DFT results

| formula | symmetry | system | functional | average volume per atom [Å³/atom] | lab value |
|---|---|---|---|---|---|
| NiPdPt$_8$ | No. 83 | (001)-plane biaxial strain: -0.8% | EAM (force field) | 14.5 | - |
| Al$_2$GeIr$_2$ | No. 164 | - | DFT (PBEsol) | 15.5 | - |
| InPd | No. 166 | - | MS-B86bl | 17.4 | - |
| SbSe | No. 164 | - | optPBE-vdW | 29.2 | - |
| HfTiSe3Te | P3m1 | - | r2SCAN+D3(BJ) | 24.7 | - |
| CaS$_2$Sc | No. 166 | - | DFT (r2SCAN) | 20.0 | - |
| GaN$_3$Sc$_2$ | No. 139 | external pressure of 3 GPa | hybrid DFT (HSE06) | 10.7 | - |
| Na$_2$O$_6$SnTe | No. 146 | +1% [0001] uniaxial strain | DFT (r2SCAN) | 13.1 | unstrained Na2O6SnTe (P21/c): volume = 11.35 Å³/atom (diffraction) |
| Ag$_2$AlSbSe$_4$ | No. 82 | - | DFT (LDA) | 26.2 | - |
| GeI$_2$Sr$_4$Te | No. 10 | -1.5% [100] uniaxial strain | PET-OMAD-S (machine-learned potential) | 36.9 | - |
| Hf2MoTl | Cmmm | - | hybrid DFT (HSE06) | 20.3 | - |
| O$_2$PbV | No. 166 | +1% [1$\bar{1}$00] uniaxial strain | DFT (PBEsol) | 14.2 | - |
| Co$_{10}$GeSi | No. 12 | - | r2SCAN+rVV10 | 11.0 | - |
| Cs$_2$I$_4$Se | No. 139 | (001)-plane biaxial strain: +2.4% | optB88-vdW | 52.6 | - |
| InLiTe$_2$ | No. 166 | - | r2SCAN-L | 27.3 | - |
| Al$_2$SrTe$_4$ | No. 97 | (001)-plane biaxial strain: -1.5% | MACE-MPA-0 (machine-learned potential) | 33.5 | - |
| AgKS$_4$Zn$_3$ | No. 8 | - | r2SCAN+rVV10 | 21.2 | - |
| NaAlS2 | C2 | - | DFT (r2SCAN) | 32.6 | - |
| CdF$_6$SrZn | No. 149 | (0001)-plane biaxial strain: -1% | AM05 | 15.5 | - |
| CoMnSi$_2$ | No. 123 | - | DFT (PBEsol) | 10.4 | - |
| CdB2PbO6 | R-3 | - | DFT (PBEsol) | 11.3 | - |
| Al$_3$As$_2$N | No. 36 | - | DFT (r2SCAN) | 17.6 | - |
| Pb$_5$Pt$_6$Sn | No. 155 | (0001)-plane biaxial strain: -2.25% | hybrid DFT (HSE06) | 21.0 | - |
| Cu5In | R32 | - | DFT (PBEsol) | 12.9 | - |
| TaPd5 | P2/m | - | hybrid DFT (HSE06) | 15.1 | - |
| SnMg3O4 | P-4m2 | - | AM05 | 13.6 | - |
| GaPdSrZn | No. 160 | - | DFT (r2SCAN) | 22.8 | - |
| CdO$_2$S$_2$Zn$_3$ | No. 5 | (001)-plane biaxial strain: +3% | DFT (r2SCAN) | 16.7 | - |
| Cu$_2$Hg$_2$S$_5$Sc$_2$Te | No. 1 | - | HISS+SOC | 23.8 | - |
| N$_3$Ta$_2$Ti | No. 8 | - | DFT (PBEsol) | 10.3 | - |
| Al$_4$As$_3$P | No. 160 | (0001)-plane biaxial strain: +1% | DFT (r2SCAN) | 22.6 | - |
| AgCdGeNaSe$_4$ | No. 82 | +1% [100] uniaxial strain | DFT (PBEsol) | 26.8 | - |